First-principles data

At the HISS level, URhAl [P-62m, hexagonal] (+0.75% uniaxial strain along [0001]) shows a net moment of 0.74 μB per atom. In experiments on unstrained URhAl (P-62m), the saturation moment per atom is 0.35 μB (single crystal, 2 K, SQUID magnetometry). According to GGA-PBEsol, Ta2RhAuCo2Cd2 [P-4m2] (+2% biaxial strain in the (110) plane) has a net moment of 0.13 μB per atom.